Calculated properties

Task: estimate the PBEsol result for Pd3Ag3Sn2 (space group Pmm2) (-1.6% biaxial strain in the (100) plane).
Answer: V/N 16.5 Å^3/atom

Task: estimate the PET-OMat-S (machine-learned potential) result for tellurium (space group Pm3̄m) (-2% uniaxial strain along [110]).
Answer: V/N 32.7 Å^3/atom
Measurements on unstrained Te (P3121) find a volume of 34.00 Å³/atom (diffraction).

Q: What does MS2 give for Cu2O (space group Pn-3m)?
A: The calculated band gap is 0.70 eV.
As measured, it has a band gap of 2.17 eV (cuprite, single crystal, 1.2 K, optical absorption).

Q: What does r2SCAN give for SrC₂N₂S₂ (space group C2/c) (-1% biaxial strain in the (001) plane) (remark: doubtful)?
A: The harmonic average of the effective mass of holes over crystal directions is 1.810 m0.

Task: estimate the r2SCAN result for MgCd3S2Se2 (space group P3m1).
Answer: harmonic average of the effective mass of holes over crystal directions 0.436 m0

Task: estimate the PET-OMAD-S+D3(BJ) (machine-learned potential) result for kochkarite (PbBi₄Te₇) (space group P3̄m1) (+2.4% uniaxial strain along [11-20]).
Answer: V/N 31.7 Å^3/atom

Q: What does r2SCAN+D3(BJ) give for GeSSe (space group P3m1)?
A: The V/N is 21.2 Å^3/atom.

Task: estimate the PET-OMat-S (machine-learned potential) result for ordered Ga₀.₇₅Al₀.₂₅As (space group P4̄m2) (+2% biaxial strain in the (001) plane).
Answer: V/N 24.3 Å^3/atom

Task: estimate the PBE result for MgMnSSe (space group R3m) (remark: not the ground state; doubtful: it includes the strain energy of another functional's geometry).
Answer: formation energy per atom -0.86 eV/atom

Task: estimate the r2SCAN result for YScAlN3 (space group Cm) (+2% uniaxial strain along [010]) (remark: doubtful).
Answer: average electron effective mass 0.32 m0

Q: What does PBE+U give for CuV₄O₁₁ (space group Cm)?
A: The max. atomic spin moment ms is 0.580 μB.

Q: What does HSE06+D3(BJ)+SOC give for SrCaAsI (space group Pmm2)?
A: The calculated band gap is 1.38 eV.

Q: What does HSEsol give for Sr₂HfRuO₆ (space group P4/mmm) (remark: doubtful: the run may have ended in a false, metastable or unconverged electronic or spin state)?
A: The calculated band gap is 0.00 eV.

Task: estimate the PET-OMAD-S (machine-learned potential) result for HfZr (space group P-6m2) (at 3 GPa).
Answer: V/N 21.4 Å^3/atom

Task: estimate the PBEsol0 result for LiGaW₂O₈ (space group P2/c) (+4.5% shear strain between [001] and [010]).
Answer: calculated Eg (direct) 5.454 eV

Q: What does PET-OMat-S (machine-learned potential) give for ordered Ga₀.₅Al₀.₅P₀.₅Sb₀.₅ (space group R3m) (-1.5% biaxial strain in the (10-10) plane)?
A: The lowest zone-center optical phonon frequency (negative if imaginary) is 62.50 cm⁻¹.

Q: What does RPBE give for NaLiTi4O8 (space group F-43m)?
A: The calculated band gap is 0.00 eV.

Q: What does PBEsol give for clinoenstatite (magnesium metasilicate) (space group P2₁/c)?
A: The calculated band gap is 4.68 eV.
When MgSiO3 (enstatite, Pbca) is measured, the band gap is 8.8 eV (300 K, normal-incidence specular reflectance).

Task: estimate the PBE+D3(BJ) result for Pt2Te3 (space group R-3m) (+3.6% uniaxial strain along [0001], other dimensions held).
Answer: mean NN distance 2.670 Å, shortest center-to-vertex distance in the Pt coordination polyhedron 2.625 Å and longest Pt–neighbour distance in the first coordination sphere 2.745 Å

Task: estimate the PBEsol result for orthorhombic calcium bromide (+1% uniaxial strain along [010], other dimensions held).
Answer: εs 7.5

Task: estimate the PBEsol result for Ta2MoN3 (space group P-6m2).
Answer: V/N 10.4 Å^3/atom

Q: What does PBEsol give for Cs₂LiGaCl₆ (space group Fm3̄m) (at 4 GPa)?
A: The V/N is 22.5 Å^3/atom.

Q: What does HSE06@PBE give for wurtzite AlN (space group P63mc) (+3.6% uniaxial strain along [11-20])?
A: The calculated Eg (direct) is 5.103 eV.
As measured, unstrained AlN (wurtzite, P63mc) has a band gap of 6.2 eV (298 K).

Q: What does PBEsol give for NiBi₂ (space group P31m) (on the lattice of PtBi2) (remark: doubtful)?
A: The electronic DOS in a window of about ±0.2 eV centered on the Fermi energy is 0.545 states/eV per atom.